When FeSi-type RuSi (P2₁3) (-3% biaxial strain in the (111) plane, other dimensions held) is calculated with PET-MAD-S 1.6 (machine-learned potential), the elastic strain energy is 30.83 meV atom⁻¹ and the avg. in-plane stress (+ = tension) is -13.44 GPa.
When Cu₂CdPbS₂Se₂ (Fmm2) (on the lattice of Cu2CdVS2Se2) is calculated with PBEsol, the density of states within about 0.2 eV of the Fermi energy is 0.141 states/eV per atom.
We ran MACE-MPA-0 (machine-learned potential) on Ca2PdZnP2 (P-6m2) and found that its K_0 is 58 GPa.
When Ag₂Sc₂S₃Se (C2) is calculated with PET-MAD-S 1.6 (machine-learned potential), the ΔH_f is -1.27 eV atom⁻¹.
When CdBe2S2Se (Imm2) (+0.8% uniaxial strain along [100]) is calculated with HSE06, the calculated minimum vertical band gap is 2.735 eV.
We ran r2SCAN on Zr3FeRh2 (P4/mmm) and found that its ΔH_f is -0.60 eV atom⁻¹.
When MgPo (F4̄3m) is calculated with r2SCAN, the a is 6.657 Å, the crystallographic density D_x is 5.253 g cm⁻³ and the average nearest-neighbor distance is 2.882 Å. Experimentally, MgPo (NiAs type, P63/mmc) has a density of 6.7 g/cm³ (calculated from lattice parameters).
We ran r2SCAN on Al₇P₄As₃ (R3m) and found that its directionally averaged hole effective mass (harmonic mean) is 0.333 m_e.
We ran PBEsol on ordered AlP₀.₅Sb₀.₅ (C2/m) (on the lattice of Ga2PSb) and found that its average nearest-neighbor distance is 2.623 Å and its mean bond length between the Al site and its 3 nearest neighbours is 2.535 Å.
We ran PBEsol on the lithium cadmium zinc arsenide Li₂CdZnAs₂ (R3m) and found that its calculated minimum vertical band gap is 0.198 eV.
When NbSnS₂Se₂ (P6̄m2) is calculated with rVV10 (remark: without LO-TO splitting), the highest Γ-point phonon frequency is 346 cm-1.
When In2Al2N3As (C2) is calculated with HSE06, the calculated minimum vertical band gap is 0.913 eV.
When HfZr₂GeO₈ (C2/m) is calculated with r2SCAN, the Debye temperature derived from elastic moduli is 593.9 K.
We ran SevenNet-0 (machine-learned potential) on intermetallic W₂Cu (P3̄m1) and found that its volume is 15.0 Å³/atom.
We ran PBEsol on Si₃C (P3̄m1) and found that its volume is 14.5 Å³/atom.
We ran HSE06 on intermetallic WCu₂Ni (P4/mmm) (on the lattice of WRu2Ni) and found that its calculated band gap is 0.00 eV.
We ran SOGGA on the ruthenium palladium silicide RuPdSi (F4̄3m) (remark: without LO-TO splitting) and found that its highest Γ-point phonon frequency is 380 cm-1.
We ran PBEsol on the lithium silver fluoride LiAgF₂ (P6₃/mmc) and found that its ΔH_f is -1.93 eV atom⁻¹.
When the calcium scandium gallium telluride Ca₂Sc₃GaTe₈ (Pm) is calculated with HLE17, the directionally averaged hole effective mass (harmonic mean) is 0.685 m_e.
When AgAlSe2 (P3m1) (-1.5% biaxial strain in the (0001) plane, other dimensions held) is calculated with HSE06, the calculated minimum vertical band gap is 2.026 eV. In the lab, unstrained AgAlSe2 (chalcopyrite, I-42d) shows a band gap of 2.55 eV.
We ran PBEsol on the cesium rubidium lithium bromide CsRbLi₃Br₅ (Cm) and found that its lowest optical-branch frequency at the BZ center (negative for an imaginary mode) is 35.70 cm-1, its average ε_∞ is 2.975 and its zero-frequency electronic refractive index (directional average) is 1.725.
When NiSi2 (Fm-3m) (+1.2% biaxial strain in the (111) plane) is calculated with LDA, the volume is 12.8 Å³/atom. As measured, unstrained NiSi2 (Fm-3m) has a volume of 13.17 Å³/atom (diffraction).
When BeO2 (Pa-3) is calculated with HSE06, the calculated minimum vertical band gap is 7.148 eV, the Hill-averaged shear modulus G_H is 169.4 GPa, the Young's modulus (Voigt–Reuss–Hill average) is 404.8 GPa, the c11 is 355.3 GPa, the c12 is 153.7 GPa and the c44 is 240.0 GPa.
We ran PET-OMat-S (machine-learned potential) on intermetallic Y₄ZrAl₅ (P4/mmm) and found that its c11 is 68.87 GPa, its c12 is 73.47 GPa, its c13 is 58.58 GPa, its c33 is 89.26 GPa and its c44 is 60.47 GPa.